DFT results

According to PET-MAD-S 1.6 (machine-learned potential), ZnTe (P6422) (remark: without LO-TO splitting) has a highest phonon wavenumber at q = 0 (without LO–TO splitting) of 189 cm^-1. Experiment gives ZnTe (zinc blende, F-43m) a highest zone-centre phonon of 177 cm⁻¹ (single crystal, 300 K, off-resonance Raman).